DFT results

According to r2SCAN meta-GGA, the (100) face of InAl$_4$P$_4$As (space group Imm2, No. 44) (7.9 Å film) has a surface energy of 0.90 J/m².

According to HSE06 hybrid DFT, the (11-20) face of KLiS (space group P6$_3$/mmc, No. 194) (10.4 Å film) has a surface energy of 0.49 J/m².

At the DFT (PBEsol) level, Sr$_2$Pt$_3$AgSn$_4$ (space group P-4m2, No. 115) shows a density of states within about 0.4 eV of the Fermi level of 0.448 states/eV per atom.

At the HSE06 hybrid DFT level, indium-site mercury in In$_2$Ga$_3$As$_4$Sb (space group F222, No. 22) (1 in 6) shows a substitution energy of 0.87 eV.

According to mBEEF, Sc$_3$Hf$_5$N$_8$ (space group R-3m, No. 166) has a density of states within about 0.4 eV of the Fermi level of 0.249 states/eV per atom.

At the HSE06 hybrid DFT level, RbNiBr3 (space group P63/mmc) (remark: not the ground state) shows a largest spin moment on one atom of 1.643 μB.

According to DFT (PBEsol), Nb3Mo2Ru (space group Cmmm) has an energy of formation of -0.20 eV per atom.

According to HSE06 hybrid DFT, a (001) slab of WCr (about 12 Å thick, with Mo for the outermost W) has a density of states within about 0.2 eV of the Fermi level of 0.543 states/eV per atom.

At the HISS level, carbon-site phosphorus in β-CdC$_2$O$_4$ (1 in 8) (remark: doubtful) shows a calculated widest gap near the Fermi level of 2.910 eV.

At the r2SCAN+SOC level, the (11-20) face of WMo$_3$Ru$_4$ (space group P-6m2, No. 187) (4.1 Å film) shows a work function of 4.04 eV.

When CdZn3Se4 (alloy, F-43m) is measured, the band gap is 2.46 eV (film, 15 K, photoluminescence). At the DFT-LDA level, selenium-site tellurium (next to 2 Cd and 2 Zn) in CdZn$_3$Se$_4$ (space group Amm2, No. 38) (1 in 16) shows a calculated widest gap near the Fermi level of 0.533 eV and a calculated gap between filled and empty levels of 0.533 eV.

At the r2SCAN+SOC level, a neutral La vacancy (14-fold site) in La3Pt2Pd2Ge4 (space group Immm) (33-atom cell, from the pure elements) (remark: doubtful: it includes the strain energy of another functional's geometry) shows a defect formation energy of 4.51 eV.

At the r2SCAN+SOC level, the (100) surface of Y4SiGeS2 (space group I-4m2) (8.5 Å film) (remark: doubtful: it includes the strain energy of another functional's geometry) shows a surface energy of 0.81 J/m².

At the OFR2 level, Ni substituting for Ir in CrIr3 (space group Pm-3m) (16.7% Ni) shows a density of states within about 0.4 eV of the Fermi level of 0.968 states/eV per atom, a spin polarisation near the Fermi level of 38.80 %, a net spin moment of the cell of 2.794 μB and a largest spin moment on one atom of 2.009 μB.

At the optB88-vdW level, the (11-20) face of HfZrB$_4$ (space group P6/mmm, No. 191) (6.3 Å film) shows a calculated band gap of 0.00 eV.

At the HSE06 hybrid DFT level, a (100) slab of V$_3$Mo (about 9 Å thick ({100} on the underlying cubic axes), with Nb for the outermost V) shows a calculated band gap of 0.00 eV.